PtHfO4 (space group P2/m) was studied in Boltzmann equation in r²SCAN, where its off-diagonal share of the lattice thermal conductivity at 300 K from r2SCAN Boltzmann transport equals 1.77 %, its highest-to-lowest directional ratio of lattice thermal conductivity κ$_l$ at 300 K obtained by solving the BTE with r2SCAN force constants equals 2.41, its smallest principal value of the lattice thermal conductivity tensor at 300 K from the Boltzmann transport equation with r²SCAN equals 14.50 W/(m K), its r2SCAN Boltzmann-equation mean phonon linewidth relative to frequency at 300 K equals 1.04 % and its average lattice thermal conductivity at 300 K from the Boltzmann transport equation with r2SCAN equals 22.36 W/(m K).
Within r2SCAN, Pd$_3$S$_8$ (space group R$\bar{3}$) is found to have a calculated bandgap energy of 0.00 eV.
Within r2SCAN, NaBe$_6$Al$_4$SbO$_{15}$ (space group R3m) is found to have a shear modulus μ of 125 GPa and a Young modulus of 306 GPa.
Within r²SCAN+rVV10, In4Al3Si3O12Br (space group P-43n) is found to have a ρ of 3.63 g/cm^3 and a cohesive energy of 5.57 eV atom⁻¹.
Within r2SCAN, the (02-21) surface of CuNbO3 (space group R-3c) is found to have a surface energy of 0.79 J/m².
Ag$_2$Zn$_3$ThTe$_2$O$_{12}$ (space group I4$_1$/acd) was studied in r2SCAN, where its total magnetic moment per atom equals 0.00 μB per atom.
Within r2SCAN, V$_2$MoN$_3$ (space group P$\bar{6}$m2) is found to have a total magnetic moment per atom of 0.00 μB per atom.
Sc$_2$O$_2$S (space group P$\bar{3}$m1) was studied in r2SCAN, where its volume equals 13.6 A^3/atom. In the lab, Sc2O2S (P63/mmc) shows a volume of 13.43 Å³/atom (diffraction).
Within r2SCAN, a Rb$_2$Pt$_3$S$_4$(001) slab (space group Fmmm) is found to have a surface energy of 0.09 J/m².
a Cs$_6$Ta$_5$ReOCl$_2$F$_{32}$(02$\bar{1}$) slab (space group P1) was studied in r²SCAN+rVV10, where its surface energy equals 0.19 J/m².
K$_5$Na$_2$LiSi$_8$ (space group Pbca) was studied in r2SCAN, where its lattice thermal conductivity along the a axis at 300 K from the Boltzmann transport equation with r2SCAN equals 0.43 W/(m K), its lattice thermal conductivity along the b axis at 300 K (BTE, r2SCAN) equals 0.39 W/(m K), its c-axis lattice thermal conductivity at 300 K from the Boltzmann transport equation with r2SCAN equals 0.49 W/(m K), its phonon MFP at 50% of cumulative κ$_L$ at 300 K from the Boltzmann transport equation with r2SCAN equals 4.7 nm, its direction-averaged phonon thermal conductivity of the isotopically pure crystal at 300 K from the Boltzmann transport equation with r2SCAN equals 0.44 W/(m K) and its four-phonon scattering fraction for heat-carrying modes at 300 K from the Boltzmann transport equation with r2SCAN equals 18.0 %.
Within strained cells' stresses (r²SCAN+rVV10), MgSb2Te4 (space group R-3m) is found to have a P-wave modulus (AMSET input) of 59 GPa.
Within HSE06, intrinsic part, bands filled at 300 K, WRh$_2$ (space group Cmcm) is found to have a HSE06 SHC of -112 ħ/e S/cm and a HSE06 spin Hall conductivity with spin polarization parallel to the spin current of 515 ħ/e S/cm.
Within r²SCAN+rVV10, ordered Cs$_{0.875}$Li$_{0.125}$Pb (space group Pa$\bar{3}$) (temperature: 300) is found to have a r2SCAN-BTE phonon thermal conductivity at 300 K, maximised over all directions of 0.12 W/(m K), a direction-averaged phonon thermal conductivity of the isotopically pure crystal at 300 K from the Boltzmann transport equation with r2SCAN of 0.12 W/(m K), a four-phonon scattering fraction for heat-carrying modes at 300 K from the Boltzmann transport equation with r2SCAN of 16.0 %, a phonon MFP at 50% of cumulative κ$_L$ at 300 K from the Boltzmann transport equation with r2SCAN of 7.1 nm, a lattice thermal conductivity along the a axis at 300 K from the Boltzmann transport equation with r2SCAN of 0.12 W/(m K) and a lattice thermal conductivity along the b axis at 300 K (BTE, r2SCAN) of 0.12 W/(m K).
Within r2SCAN, ZnAl2S4 (space group I-4) is found to have a ρ of 2.81 g/cm^3, an energy relative to competing phases of -23 meV/atom and a cohesive energy of 4.12 eV atom⁻¹. In experiments on ZnAl2S4 (wurtzite, P63mc), the density is 2.65 g/cm³.
AgAl5 (space group P63/mmc) was studied in r2SCAN, where its volume equals 16.2 A^3/atom.
Within r2SCAN, Li2Y2MgHfZr3N8 (space group P3m1) is found to have a DOS(E$_F$) of 0.123 per eV per atom.
Pb$_3$Cd$_2$O$_8$ (space group P6$_3$mc) (temperature: 900, bands: hse06, carriers: electrons, doping: 19) was studied in r²SCAN's bands fitted to HSE06's (with spin-orbit coupling), where its E$_g$ used (HSE06+SOC) equals 1.24 eV.
Ru$_3$OsSi$_4$ (space group Im$\bar{3}$m) was studied in r2SCAN, where its ρ equals 10.11 g/cm^3, its energy relative to competing phases equals 22 meV/atom, its cohesive energy equals 6.28 eV atom⁻¹ and its DOS(E$_F$) equals 0.12 per eV per atom.
Sn$_3$Ta$_2$O$_6$ (space group P6$_3$/mcm) was studied in r²SCAN+rVV10, where its spectral width of the transparent region above the lowest plasmon frequency equals 0.43 eV, its width of the hyperbolic energy window equals 2.89 eV, its C* equals 1, its L* equals 83, its redness (a*) equals 0.00 and its CIELAB b* equals 1.
Within r2SCAN, Ca$_2$Pd$_6$H (space group Fm$\bar{3}$m) is found to have a volume of 15.4 A^3/atom.
RaTcO$_3$ (space group R$\bar{3}$m) was studied in r2SCAN, where its shear modulus μ equals 54 GPa and its Young modulus equals 139 GPa.
TiO$_2$ (space group P$\bar{3}$1m) was studied in HSE06, where its high-frequency dielectric constant equals 6.30, its wavenumber of the lowest optical phonon at the Γ point equals -119 cm-1 and its highest zone-centre vibrational frequency including the LO shift equals 805 cm-1. Experimentally, TiO2 (rutile, P42/mnm) has an electronic permittivity of 7.37 (weighted mean over directions).
P$_2$O$_3$ (space group P2$_1$/c) was studied in r²SCAN+rVV10, where its volume equals 14.3 A^3/atom. In the lab, P2O3 (P21/m) shows a volume of 16.60 Å³/atom (diffraction).